Calculated properties

Na4Ag2PSb [Amm2], neutral Sb vacancy, 32-atom cell, from the pure elements / MACE-MPA-0 (machine-learned potential) / formation enthalpy 1.89 eV
GaNaO2 [Pna2_1] / r²SCAN+rVV10 / V/N 12.9 Å³/atom; vs experimental value: volume 13.12 Å³/atom (diffraction)
NiSi2 [Fm-3m] / DFT (PBEsol) / compression modulus 156 GPa
CrW4V5 [P4/mmm], (110) surface plane, 6.4 Å film / PET-OMat-S (machine-learned potential) / surface formation energy 2.87 J m⁻²
Si4C [C2], P substituting for Si (site 4 of 5), 1 in 32 / DFT (r2SCAN) / lattice parameter along the a axis 10.95 Å / lattice constant b 4.990 Å / unit-cell parameter c 7.824 Å / average distance from the impurity site to the 2 nearest atoms 1.926 Å / relative change in volume per atom -0.550 %
CaLiSb [Pnma], (001) surface plane, 4.1 Å film / DFT-LDA / E_vac − E_CBM 2.29 eV
LaPTe, (010) slab, about 8 Å thick (on the ordered crystal's own axes), with S for the outermost Te / SCAN+rVV10 / theoretical electronic band gap 0.24 eV
Ni4Zr12Si11Ge [P1] / DFT-LDA / near-Fermi-level density of states (DOS, window half-width ≈ 0.4 eV) 0.506 states/eV per atom
Hf5ZrGa2O2 [Amm2] / DFT (PBEsol) / formation energy from the elements -1.35 eV atom⁻¹
PtIr4V5 [P4/mmm], (101) surface plane, 10.7 Å film / DFT (PBEsol) / work function φ 4.42 eV
Cs2TeCl4I2 [I4/mmm], neutral antisite I on the Te sublattice (ITe), 36-atom cell / DFT-LDA / total magnetization of the cell 0.994 Bohr magnetons / maximum local spin moment 0.337 Bohr magnetons
Sc2Ba3O7 [I4/mmm], neutral Li in an interstitial position (Li_i), 60-atom cell / r²SCAN+SOC (remark: doubtful: a missing or small moment may come from starting with too little spin, or none) / near-Fermi-level density of states (DOS, window half-width ≈ 0.4 eV) 0.906 states/eV per atom
VCrTlI6 [P312], (11-20) surface plane, 7.1 Å film / DFT (PBEsol) (remark: doubtful: the gap is so narrow that the bands may be crossed or inverted) / theoretical electronic band gap 0.02 eV
Mo2Nb2S3Se5 [P3m1], substitutional As impurity at the Se site (AsSe) (site 2 of 5), 1 in 15 / GFN1-xTB (tight binding) / near-Fermi-level density of states (DOS, window half-width ≈ 0.4 eV) 0.745 states/eV per atom
Sc5SiTe4 [I4/m], (100) surface plane, 13.6 Å film / DFT (r2SCAN) / near-Fermi-level density of states (DOS, window half-width ≈ 0.2 eV) 0.653 states/eV per atom
CoAu2Zn5 [I4/mmm], (100) surface, 7.9 Å film / DFT (r2SCAN) / near-Fermi-level density of states (DOS, window half-width ≈ 0.2 eV) 0.343 states/eV per atom
In4Sr3Ge2 [C2/m], (010) surface plane, 9.2 Å film / DFT (r2SCAN) / average nearest-neighbor distance 2.914 Å / separation of the film's two opposite outermost atomic planes 7.507 Å / shortest interatomic distance d_min 2.671 Å
AcLi3AsP [C2/m] / hybrid DFT (HSE06) / theoretical electronic band gap 1.16 eV
Zr2Hf3CN4 [C2/m], neutral interstitial N (N_i), 30-atom cell, from the pure elements / hybrid DFT (HSE06) (remark: doubtful: it includes the strain energy of another functional's geometry) / formation enthalpy 3.47 eV
FeCuSb [P4/nmm], (100) surface plane, 9.6 Å film / DFT (PBEsol) / net magnetic moment μ 0.77 μB per atom
NiPd2Pt2Fe5 [P4mm] / DFT (r2SCAN) / formation energy from the elements -0.19 eV atom⁻¹
Sn5Si2Ge7 [R3m], neutral Sn vacancy (VSn) (site 5 of 5), 42-atom cell / rev-vdW-DF2 (remark: doubtful: a label or description may not fit the structure that was computed) / near-Fermi-level density of states (DOS, window half-width ≈ 0.4 eV) 0.211 states/eV per atom
ScCu5 [F-43m], Ta substituting for Sc, 1 in 4 / DFT (r2SCAN) / substitutional energy 1.54 eV
Nb2AsP [P1], neutral antisite P on the Nb sublattice (PNb) (site 1 of 4), 24-atom cell / DFT (PBEsol) (remark: doubtful) / total magnetization of the cell 0.276 Bohr magnetons / maximum local spin moment 0.043 Bohr magnetons
M-type TaLuO4, substitutional Ru impurity at the Lu site (RuLu), 1 in 4 / optB88-vdW / total magnetization of the cell 1 Bohr magnetons / maximum local spin moment 0.828 Bohr magnetons
Mn2AlO6 [P-31m], (10-10) surface, 12.2 Å film / DFT (r2SCAN) / net magnetic moment μ 0.56 μB per atom
cinnabar CdTe [P3121] / hybrid DFT (HSE06) / theoretical largest gap near E_F 0.885 eV / theoretical HOMO-LUMO energy gap ΔE_HL 0.885 eV; vs experimental value: CdTe (phase not stated): band gap 1.5 eV (bulk crystal)
W4SrO12 [Im-3m], neutral interstitial W (W_i), 34-atom cell / DFT (r2SCAN) (remark: doubtful: the cell's symmetry or starting geometry may have kept it from a lower structure) / near-Fermi-level density of states (DOS, window half-width ≈ 0.4 eV) 0.326 states/eV per atom
Ga4InP4As [R3m], (11-20) surface plane, 7.9 Å film / DFT (r2SCAN) / E_vac − E_CBM 3.98 eV
Cu2Pd6Ge [P-62m], neutral O in an interstitial position (O_i), 27-atom cell, from the pure elements / MACE-MPA-0 (machine-learned potential) (remark: doubtful) / formation enthalpy 0.16 eV
Pb7S3Se4 [C2/m], substitutional I impurity at the S site (IS) (site 2 of 2), 1 in 9 / DFT (r2SCAN) / lattice parameter along the a axis 7.545 Å / lattice constant b 4.327 Å / unit-cell parameter c 24.87 Å / average distance from the impurity site to the 6 nearest atoms 3.322 Å / relative change in volume per atom 2.130 %
fluorite-type Sn2Pt, substitutional Sb impurity at the Pt site (SbPt), 1 in 8 / SCAN (remark: doubtful: it includes the strain energy of another functional's geometry) / substitutional energy 3.57 eV